DFT-PBEsol gives PbZn4S3Se2 (C2/m) a volume of 19 Å³ per atom.
DFT-r2SCAN predicts that Fe3Ni4Ge (P4/mmm) (at 8 GPa) has a density of 9.007 g/cm³, a mean distance to the nearest neighbour of 2.487 Å and a mean distance from the Ni site to its 8 nearest neighbours of 2.488 Å.
r²SCAN+D3(BJ) gives Sb2SnSe5 (P1) (-1.6% biaxial strain in the (001) plane) an energy relative to the unstrained cell of 1.085 meV/atom and a mean in-plane stress, positive in tension of -0.337 GPa.
DFT (LDA) gives Ta5Sn (Cmmm) (remark: doubtful: it includes the strain energy of another functional's geometry) an energy of formation of 0.0 eV per atom.
SevenNet-0 (machine-learned potential) predicts that BaLaAu2Sn2 (P-3m1) has a volume of 29 Å³ per atom.
DFT-PBEsol predicts that Cu$_2$InAlSSe$_3$ (P1, no. 1) has an energy of formation of -0.5 eV per atom.
When unstrained TiO2 (anatase, I41/amd) is measured, the highest zone-centre phonon is 639 cm⁻¹ (powder, Raman). DFT-r2SCAN gives anatase (TiO$_2$) (-1% (100) biaxial strain) (remark: without LO-TO splitting) a top optical phonon of 661 cm⁻¹.
SevenNet-0 (machine-learned potential) gives Zr$_4$MgSiC$_2$ (P-6m2, no. 187) a shear modulus (Hill average) of 37.30 GPa, a Young's modulus (Hill average) of 99.73 GPa, an elastic constant C11 of 170.1 GPa, an elastic constant C12 of 79.72 GPa, an elastic constant C13 of 76.54 GPa and an elastic constant C33 of 124.5 GPa.